TiSnPtSe6 in P312 | HSE06 | calculated smallest direct gap 1.116 eV
HgCd4STe4 in R3m, +0.8% biaxial strain in the (0001) plane | r²SCANh | calculated smallest direct gap 0.791 eV
Sr2ZnCdO2Se2 in Cm, on the lattice of Sr2ZnCdO2Te2 | r²SCAN | calculated smallest direct gap 1.912 eV
kesterite-type CZGSe, on the lattice of Cu2ZnSnSe4 | HSE06 | calculated smallest direct gap 0.861 eV; vs experimental value: unstrained Cu2ZnGeSe4 (I-4): band gap 1.38 eV (powder, diffuse reflectance)
Rb2AuF in R-3m | HSE06 | calculated smallest direct gap 3.149 eV
Ag2HgCl2Br2 in C2, +3.38% shear strain between [001] and [010] | PBEsol+D3 | calculated smallest direct gap 1.113 eV
ZrSi2C3 in Imm2 | r²SCAN | calculated smallest direct gap 0.602 eV
Na2AsPS4 in P1 | LDA | calculated smallest direct gap 1.257 eV
TlGaSSe in C2/m, -3% uniaxial strain along [100] | HSE06 | calculated smallest direct gap 1.543 eV
MgZnO2 in P3m1 | WC | calculated smallest direct gap 1.672 eV; vs experimental value: MgZnO2 (alloy, P63mc): band gap 4.5 eV (film)
Al4P2AsSb in P3m1 | HSE06 | calculated smallest direct gap 1.156 eV
InAl3Ga3P4Sb3 in Cm, +3% biaxial strain in the (001) plane, other dimensions held | DSH | calculated smallest direct gap 0.962 eV
Hf3Zr2S6Se4 in P3m1, at 0.5 GPa | r²SCAN+D3(BJ) | calculated smallest direct gap 0.980 eV
RbBiSTe in R3m | DD-RSH-CAM | calculated smallest direct gap 2.170 eV
Cs2TlCl3 in Immm | SCAN0 | calculated smallest direct gap 6.068 eV
indium(III) sulfide in R-3m | HSE06 | calculated smallest direct gap 1.857 eV; vs experimental value: In2S3 (β, I41/amd): smallest direct gap 2.03 eV (300 K, optical)